DFT results

We ran r2SCAN on RhTc2O6 (P4_2/mnm) and found that its computed band gap is 0.17 eV.
We ran r2SCAN+rVV10 on HfSb2 (Cmcm) and found that its computed band gap is 0.00 eV.
We ran r2SCAN+rVV10 on BaSn2P2 (R-3m) and found that its volume is 27.4 Å³ per atom.
We ran r2SCAN on calcium ferrite-type NaScTiO4 and found that its volume is 11.0 Å³ per atom.
We ran HSE06 on HgSnBi2 (Pmmn) and found that its computed band gap is 0.00 eV.
We ran r2SCAN on CaMgSi (Pnma) and found that its computed least direct gap is 0.18 eV. Experiment gives it a band gap of 0.26 eV (photoemission).
When Ag24PaO4(PO4)7 (I23) is calculated with r2SCANh, the net moment is 0.00 μB per atom.
We ran r2SCAN+U+rVV10 on brannerite-type CuV2O6 (201) (C2/m) and found that its surface energy is 0.70 J/m².